DFT results

tetragonal TiSi in P4/mmm by HSE12+SOC => volume 14.2 Å³/atom
monoclinic CuBS2 in P21 by HSE06 => calculated smallest direct gap 1.862 eV [expt.: CuBS2 (I-42d): band gap = 3.61 eV (powder, UV-Vis diffuse reflectance)]
monoclinic Li2Pb2Se3 in C2/m by r2SCAN => lowest optical phonon at the zone centre (negative if imaginary) 43.77 cm⁻¹, mean electronic relative permittivity 8.374, long-wavelength refractive index (mean over directions) 2.894
tetragonal CaRh2GeP in I4mm, on the lattice of BaRh2GeP by optB88-vdW => density of states within about 0.2 eV of the Fermi level 0.373 states/eV per atom
zinc blende AlN, +1.2% shear strain between [001] and [110] by PBEsol => energy relative to the unstrained cell 0.843 meV/atom, shear stress 2.147 GPa
rhombohedral Cs3PS3 in R3m by r²SCAN+D3(BJ) => hole mass (harmonic mean over directions) 2.388 m_e
monoclinic RbIBr in C2/m by N12 (remark: doubtful: it includes the strain energy of another functional's geometry) => formation energy -1.15 eV/atom
cubic MnFe3 in Pm-3m by PET-OMat-S (machine-learned potential) (remark: without LO-TO splitting) => highest zone-center phonon 246 cm-1
Fe2RuCd3 in P4/mmm by SevenNet-l3i5 (machine-learned potential) (remark: doubtful: it relaxed to a cell whose proportions differ from the given one's by over 8%) => elastic constant C11 138.5 GPa, elastic constant C12 166.2 GPa, elastic constant C13 120.4 GPa, elastic constant C33 168.7 GPa, elastic constant C44 60.49 GPa
AlPd2Ga in Cmcm by LDA => calculated band gap 0.00 eV
CsRbSeF6 in P3m1 by r2SCAN => calculated band gap 4.62 eV
triclinic ZrSn3Te5Se3 in P1 by rVV10 => density of states within about 0.4 eV of the Fermi level 0.535 states/eV per atom, shear modulus (Hill average) 10.07 GPa, Young's modulus (Hill average) 27.28 GPa, highest zone-centre vibration of the computed cell 207.5 cm⁻¹, energy of mixing from ZrSn3Se8 and ZrSn3Te8 in the P2/m structure -13.76 meV/atom, Poisson's ratio (Hill average) 0.355